## tetragonal Zr2InRbO6 [I-42m]
revPBE results
volume: 14.1 A^3/atom

## LaCo2B2 [I4/mmm]
PBE results
volume: 13.3 A^3/atom

## rhombohedral Zn3Mg5O8 [R3m], biaxial ε∥ = -2.25%, (0001) plane
rigid-ion Morse (force field) results
volume: 9.1 A^3/atom

## tetragonal Pt3Ir3Hf2B2 [P4mm]
MACE-MPA-0 (machine-learned potential) results
volume: 15.4 A^3/atom

## monoclinic Ni2AuCoSi4 [Pm]
PBEsol results
volume: 12.8 A^3/atom

## rhombohedral InSc4N5 [R-3m], biaxial ε∥ = -0.75%, (0001) plane
PET-OMAD-S (machine-learned potential) results
volume: 11.3 A^3/atom

## monoclinic LiBSe2 [Cm], pressurized to 5 GPa
PBEsol results
volume: 16.7 A^3/atom

## L10 GaMn [P4/mmm]
PBEsol results
volume: 12.8 A^3/atom

## orthorhombic W2Ti [Fmmm]
PBEsol results
volume: 15.7 A^3/atom

## orthorhombic CoMnP [Pnma], biaxial ε∥ = -1.5%, (001) plane
MACE-MPA-0 (machine-learned potential) results
volume: 11.0 A^3/atom
experiment: unstrained CoMnP (Pnma): volume 11.68 Å³/atom (diffraction)

## orthorhombic NbTaSe5 [Cmcm]
PBE results
volume: 40.1 A^3/atom

## monoclinic AlB7N6P2 [Pm], pressurized to 1 GPa
PBE+D3(BJ) results
volume: 11.3 A^3/atom